Calculated properties

crystal & symmetry & case & method & remark & result & experiment \\
\hline
Sr3Sc2S6 & I4/mmm & - & GGA-PBEsol & - & volume 24.8 Å³/atom & - \\
Ga1 In1 P2 & Pmc21 & - & GGA-PBE & - & lattice constant a 4.032 Å; lattice constant b 7.017 Å; lattice constant c 6.649 Å; density 4.352 g/cm³; mean distance to the nearest neighbour 2.433 Å; mean distance from P to its 4 nearest neighbours 2.483 Å & - \\
Au1 Ta1 Zr2 & Ama2 & - & GGA-PBEsol & - & volume 19.1 Å³/atom & - \\
Ge1 Si3 Sn2(11-20) surface & P3m1 & d_slab = 6.3 Å, hydrogen termination & GGA-PBE & - & surface energy relative to the bulk and H2 molecules 0.169 J/m² & - \\
Co1 P1 W1(001) surface & Pnma & film 10.0 angstroms in thickness & PET-OMat-S (machine-learned potential) & - & surface energy 2.32 J/m2 & - \\
Al3As2Sb & I-4m2 & - & PET-MAD-S 1.6+D3(BJ) (machine-learned potential) & - & volume 24.6 Å³/atom & - \\
Ni3In & Pm-3m & neutral N interstitial, 32-atom cell & GGA-PBE & - & largest shift of a host atom 0.044 Å & - \\
pyrite-type platinum diantimonide & Pa-3 & Si at the Sb position, on 1 of 32 sublattice sites & r²SCAN & - & lattice constant a 6.486 Å; mean distance from the doped site to its 4 nearest neighbours 2.570 Å; change in volume per atom -0.852 % & - \\
As2 Fe2 K1(101) surface & I4/mmm & film 7.1 angstroms in thickness & r²SCAN & - & density of states within about 0.2 eV of the Fermi level 0.607 states/eV per atom; spin polarisation near the Fermi level -39.58 %; largest spin moment on one atom 2.409 μB & - \\
face-centered cubic ruthenium & - & - & GGA-PBEsol & - & volume 13.4 Å³/atom & Ru (P63/mmc): volume = 13.55 Å³/atom (diffraction) \\
Hf5 N6 Zr1 & C2/m & - & MACE-MPA-0 (machine-learned potential) & - & lowest optical phonon at the zone centre (negative if imaginary) 84.43 cm⁻¹ & - \\
CdHg4Te5 & R3m & (11-20) surface, 9.2 Å film & LDA & doubtful: it includes the strain energy of another functional's geometry & surface energy 0.26 J/m2 & - \\
Hf1 O1 S5 Sr2 Zr1 & Cm & - & LDA & - & volume 20.7 Å³/atom & - \\
CaF2-type cobalt disilicide & - & - & r²SCAN & - & lattice constant a 5.313 Å & a = 5.36 Å (fluorite, 298 K) \\
Al1 Cd1 Ga3 O8 Zn1 & R3m & - & MACE-MPA-0 (machine-learned potential) & - & volume 11.1 Å³/atom & - \\
SrCaTi2O6 & I-42m & (100) surface, 8.2 Å film & GGA-PBEsol & - & electron affinity 3.50 eV & - \\
Cu2SnS3 & Cc & - & PET-OMat-S (machine-learned potential) & - & volume 20.4 Å³/atom & volume = 20.06 Å³/atom (293 K, diffraction) \\
Al1 As2 Ga1 In4 Sb4 & Cm & - & PET-OMat-S (machine-learned potential) & - & bulk modulus 43 GPa & - \\
CaCu5-type YCu5 & - & - & LDA & - & density of states within about 0.4 eV of the Fermi level 0.512 states/eV per atom & - \\
C4 Hf2 Nb1 Ta1 & P2/m & - & GGA-PBE & - & density of states within about 0.4 eV of the Fermi level 0.292 states/eV per atom & - \\
Bi1 Ge1 Te2 & R-3m & - & vdW-DF-cx & - & density of states within about 0.2 eV of the Fermi level 0.486 states/eV per atom; mean Fermi velocity 9.752 10⁵ m/s & - \\
Ta2O5 (tantalum pentoxide) & Pmmn & (010) facet, film 6.5 angstroms in thickness & HSE06@PBE & - & computed smallest direct gap 4.804 eV & bulk Ta2O5 (Amm2): band gap = 4.0 eV (powder, diffuse reflectance) \\
SnO2 & Pbca & (010) surface, 9.7 Å film & HSE03 & - & computed smallest direct gap 3.078 eV & SnO2 (P42/mnm): band gap = 3.6 eV (n-type) \\
Hf3 O8 V1 & Cm & - & r²SCAN & doubtful & mean electron mass 4.76 m_e & - \\